Simulation summary

[HSE06] ScVCr2O6 in R3, neutral Cr-on-Sc antisite, 40-atom cell: calculated maximum bandgap in the neighbourhood of the Fermi energy = 2.866 eV, calculated energy gap between occupied and unoccupied states = 2.866 eV, cell spin magnetic moment = 13 μ_B, maximum atom-resolved spin moment = 2.619 μ_B
[DD-RSH-CAM] chalcopyrite magnesium silicon arsenide in I-42d, Ag_Si defect, 1/16 substitution: calculated maximum bandgap in the neighbourhood of the Fermi energy = 0.871 eV, cell spin magnetic moment = 3 μ_B, maximum atom-resolved spin moment = 0.238 μ_B; vs experiment: undoped MgSiAs2 (I-42d): optical gap 1.83 eV (at an unstated temperature)
[r²SCAN+D3(BJ)] Ag2SnTe3 in Cc: calculated maximum bandgap in the neighbourhood of the Fermi energy = 0.581 eV, calculated energy gap between occupied and unoccupied states = 0.142 eV; vs experiment: Ag2SnTe3 (phase not stated): band gap 0.08 eV (thermal gap, transport)
[HSE06] α-gallium(III) oxide, Pd_Ga defect, 1/16 substitution: calculated maximum bandgap in the neighbourhood of the Fermi energy = 2.393 eV, calculated energy gap between occupied and unoccupied states = 2.393 eV, cell spin magnetic moment = 1 μ_B, maximum atom-resolved spin moment = 0.613 μ_B; vs experiment: undoped Ga2O3 (α, corundum, R-3c): band gap 5.1 eV
[HSE06] YInAl4N6 in Cm, Ge_Al defect (site 1 of 2), 1/12 substitution: calculated maximum bandgap in the neighbourhood of the Fermi energy = 3.382 eV, calculated energy gap between occupied and unoccupied states = 0.000 eV
[HSE06+D3(BJ)] SnP2O6F2 in P-3, As_P defect, 1/6 substitution: calculated maximum bandgap in the neighbourhood of the Fermi energy = 6.155 eV, calculated energy gap between occupied and unoccupied states = 6.155 eV
[MS0] Mg2Cd4SeTe5 in P3m1, I_Te defect (site 1 of 5), 1/15 substitution (remark: doubtful: the moment doesn't fit the electron count, so bands are partly filled on this k-mesh): calculated maximum bandgap in the neighbourhood of the Fermi energy = 0.686 eV, calculated energy gap between occupied and unoccupied states = 0.000 eV
[HSE06] triclinic CaGe2O5, C_Ge defect (site 3 of 3), 1/8 substitution: calculated maximum bandgap in the neighbourhood of the Fermi energy = 4.633 eV, calculated energy gap between occupied and unoccupied states = 4.633 eV